Computed values

With PET-OMat-S (machine-learned potential), we obtain for La2NiSi3 (#189) a volume of 21 Å^3/atom.
With PET-MAD-S 1.6 (machine-learned potential), we obtain for ordered Mo0.5W0.5Pt2 (#12) (under biaxial strain of +0.8% in the (100) plane) a volume of 15 Å^3/atom.
Calculations on C18H14N2S4 (#14) (under biaxial strain of -0.5% in the (100) plane) with HSE06+D3(BJ) yield a volume of 11 Å^3/atom. When unstrained C18H14N2S4 (P21/c) is measured, the volume is 11.28 Å³/atom (295 K, diffraction).
With GGA-PBEsol, we obtain for VMoB3 (Amm2) (Amm2 order with 56% unlike pairs) a volume of 9 Å^3/atom.
Calculations on Al2SeSCl2 (#6) (-1.2% uniaxial strain parallel to [010]) with r2SCAN+D3(BJ) yield a volume of 24 Å^3/atom.
Calculations on CrTi2HfN4 (Cmmm) (+1% uniaxial strain along [010]) with GGA-PBEsol yield a volume of 10 Å^3/atom.
Calculations on NaIn4I5 (#166) (under biaxial strain of +1.2% in the (0001) plane) with GGA-PBEsol yield a volume of 39 Å^3/atom.
Calculations on TaVCo6 (#25) with GGA-PBEsol yield a volume of 11 Å^3/atom.
Calculations on ordered KSn2Se0.5S3.5 (#1) (under biaxial strain of +3% in the (010) plane) with HSE yield a volume of 32 Å^3/atom.
With bond-order (force field), we obtain for ordered Cd0.5Zn0.5Te (#25) a volume of 31 Å^3/atom.
With GGA-PBEsol, we obtain for IrAlO4 (#65) a volume of 10 Å^3/atom.
Calculations on ZrVW (#74) with GGA-PBEsol yield a volume of 17 Å^3/atom.
Calculations on WCo (#51) with WC yield a volume of 13 Å^3/atom.
Calculations on HfAgGe2 (#129) with GGA-PBEsol yield a volume of 17 Å^3/atom.
Calculations on Mg2Sc6O (#225) (under biaxial strain of -1.5% in the (110) plane) with SCAN+rVV10 yield a volume of 20 Å^3/atom.
Calculations on ZnTe (#181) with GGA-PBEsol yield a volume of 25 Å^3/atom. As measured, ZnTe (F-43m) has a volume of 28.22 Å³/atom (diffraction).
Calculations on RbK2Cu3P2 (#166) (+2.25% uniaxial strain parallel to [11-20]) with r2SCAN+rVV10 yield a volume of 23 Å^3/atom.
With GGA-PBEsol, we obtain for RhCo7 (#225) a volume of 11 Å^3/atom.
Calculations on NaLiBeGeSe4 (#82) with GGA-PBEsol yield a volume of 23 Å^3/atom.
Calculations on MnPt7 (#139) (+1% uniaxial strain parallel to [110]) with GGA-PBEsol yield a volume of 15 Å^3/atom.
Calculations on C6H2B2Cl2O4 (#2) (pressure: 4 GPa) with DFT-LDA yield a volume of 10 Å^3/atom. Experiment gives C6H2B2Cl2O4 (P-1) at ambient pressure a volume of 13.04 Å³/atom (100 K, diffraction).
With MACE-MPA-0 (machine-learned potential), we obtain for FeCoNi2B4 (#6) (-1.5% uniaxial strain parallel to [100]) a volume of 8 Å^3/atom.
With PBEsol+D3(BJ), we obtain for Br (#12) (pressure: 4 GPa) a volume of 25 Å^3/atom. Experimentally, Br (Cmce) at ambient pressure has a volume of 32.25 Å³/atom (80 K, diffraction).
Calculations on Fe3Ni5 (#166) with r²SCAN yield a volume of 11 Å^3/atom.